Computed values

Calculations on ordered HgS0.5Se0.5 in P3m1, no. 156 with DFT-LDA yield a volume of 27 Å³ per atom.
Calculations on NiAs-type palladium monoantimonide ((10-10) in-plane biaxial strain of +3%) with revTPSS yield a volume of 20 Å³ per atom. Experimentally, unstrained PdSb (P63/mmc) has a volume of 20.10 Å³/atom (diffraction).